First-principles data

| compound | symmetry | case | functional | remark | result | experimental value |
|---|---|---|---|---|---|---|
| Sr2Cu2HfSe5 | C2/m, No. 12 | - | DFT-r2SCAN | - | atomic volume 23.4 A^3/atom | - |
| zinc(II) oxide | I4/m, No. 87 | - | DFT-HSE06 | - | atomic volume 14.3 A^3/atom | ZnO (P63mc): volume 11.90 Å³/atom (293 K, diffraction) |
| Cd3Zn2Se3Te2 | Cm | - | DFT-r2SCAN | doubtful | directionally averaged hole effective mass (harmonic mean) 0.450 m_0 | - |
| Ag9Cu | P4/m | -1.5% biaxial strain in the (100) plane | EAM (force field) | - | elastic strain energy 2.689 meV atom⁻¹; direction-averaged in-plane stress σ_ip (positive for tension) -1.789 GPa | - |
| HfMnRhCo | F-43m, No. 216 | - | WC | - | DOS within ~0.2 eV of E_F 0.507 states/eV per atom; ⟨v_F⟩ 3.220 10⁵ m/s; spin polarisation in the vicinity of the Fermi level 16.34 %; maximum local spin moment 3.514 μ_B | - |
| Hf2MnCdC | P4/mmm | - | SevenNet-l3i5 (machine-learned potential) | - | elastic constant C44 42.81 GPa; highest phonon frequency at q = 0 for the cell used in the calculation 891.6 1/cm; Poisson's ratio ν_H in the Hill approximation 0.332; polycrystalline P-wave velocity 4.158 km/s; transverse sound velocity v_t of the polycrystalline aggregate 2.087 km/s; Debye temperature from elastic wave velocities 275.5 K | - |
| CrPd2Rh | P4/mmm | - | PBEsol+DMFT | - | max. long-lived d moment (PM state) 3.854 μ_B; largest instantaneous d-shell magnetic moment 4.035 μ_B | - |
| Hf2Ir2Co2GaAl | P-4m2, No. 115 | (001) biaxial strain, ε = -0.8% | PBEsol+DMFT | - | max. long-lived d moment (PM state) 0.679 μ_B; largest instantaneous d-shell magnetic moment 1.504 μ_B; quasiparticle mass enhancement 2.156 | - |
| kesterite-type ZnCu2GeSe4 | - | - | DFT-HSE06 | - | E_f -0.51 eV per atom | - |
| Mo7Co6 | R-3m | - | MACE-MPA-0 (machine-learned potential) | - | bulk modulus 227 GPa | - |
| Ba4Ru2SO7 | C2/m, No. 12 | - | r2SCAN+rVV10 | - | atomic volume 16.2 A^3/atom | - |
| Al3P2As | P3m1, No. 156 | - | B3PW91 | - | calculated energy gap 2.53 eV | - |
| PbCrF6 | R-3m, No. 166 | - | DFT-PBEsol | - | atomic volume 12.7 A^3/atom | - |
| YCrCo6 | P4/mmm | - | DFT (LDA) | doubtful | lowest Γ-point phonon frequency excluding acoustic modes (imaginary reported as negative) 105.0 1/cm | - |
| HfMnIr | Imma, No. 74 | - | PET-OMat-S (machine-learned potential) | - | lowest Γ-point phonon frequency excluding acoustic modes (imaginary reported as negative) 67.81 1/cm | - |
| Tl5Br4I | C2/m, No. 12 | (001) biaxial strain, ε = +1.5% | DFT-PBEsol | doubtful | directionally averaged hole effective mass (harmonic mean) 0.360 m_0 | - |
| BaLa5Se8 | I-4, No. 82 | - | DFT-PBEsol | - | lowest Γ-point phonon frequency excluding acoustic modes (imaginary reported as negative) 67.87 1/cm | - |
| Mn23C6 | Fm-3m, No. 225 | at 3 GPa | DFT-r2SCAN | doubtful | atomic volume 9.7 A^3/atom | Mn23C6 (Fm-3m) at ambient pressure: volume 10.25 Å³/atom (298 K, diffraction) |
| CdZnS2 | P3m1, No. 156 | - | DFT-PBEsol | - | cell parameter a 3.937 Å; lattice parameter c 19.60 Å; density 4.579 g/cm³; average nearest-neighbor distance 2.384 Å; distance from sulfur to the closest atom in its first coordination shell 2.315 Å; longest S bond length in the first coordination shell 2.514 Å | - |
| Ga7AlTe3Se5 | P3m1, No. 156 | - | HSE06+D3 | - | calculated direct band gap 1.450 eV | - |
| AgCu2 | Cmcm, No. 63 | - | AM05 | - | E_f 0.09 eV per atom | - |
| ZnV2Se4 | C2/m, No. 12 | - | DFT-r2SCAN | - | density 6.177 g/cm³; average nearest-neighbor distance 2.502 Å; cell parameter a 13.71 Å; lattice constant b 3.451 Å; lattice parameter c 6.124 Å; conventional unit-cell parameter β 116.3 degrees | - |
| Ni5GaSi | P4/mmm, No. 123 | - | SevenNet-l3i5 (machine-learned potential) | - | atomic volume 11.9 A^3/atom | - |
| Pt4Ag3 | I4/mmm, No. 139 | - | SevenNet-l3i5 (machine-learned potential) | - | atomic volume 16.5 A^3/atom | - |